DFT results

GaAgBr₄ (C2/m, no. 12) by PBE+D3(BJ) -> volume per atom 26.8 A^3/atom
trigonal lithium niobate by DFT-PBEsol -> volume per atom 10.5 A^3/atom [experimental value: volume 10.61 Å³/atom (293 K, diffraction)]
Ge₂SSe (P2₁/m, no. 11) by optB86b-vdW -> volume per atom 22.0 A^3/atom
AlZnScO₄ (R3m, no. 160) by MACE-MPA-0 (machine-learned potential) -> volume per atom 11.1 A^3/atom
AlGa₄Sb₃As₂ (Imm2, no. 44) by DFT-PBE -> volume per atom 27.4 A^3/atom
Ti2PtNiSi2 (Pmn21) by DFT-PBEsol -> volume per atom 13.7 A^3/atom
In₂SeTe (Cm, no. 8) by PET-OMat-S+D3(BJ) (machine-learned potential) -> volume per atom 32.3 A^3/atom
NiPtCo (P3m1, no. 156) by CHGNet 0.3.0 (machine-learned potential) -> volume per atom 12.8 A^3/atom
Nb₄LiNa₃O₁₂ (C2, no. 5) by DFT-r2SCAN -> volume per atom 13.5 A^3/atom
GeSi₃ (Pmn2₁, no. 31) by DFT-r2SCAN -> volume per atom 20.7 A^3/atom
MnRuLa₂Si₂ (P-4m2, no. 115) by DFT-PBE -> volume per atom 21.2 A^3/atom
Ga5AlP3N3 (Cm) by DFT-PBEsol -> volume per atom 15.1 A^3/atom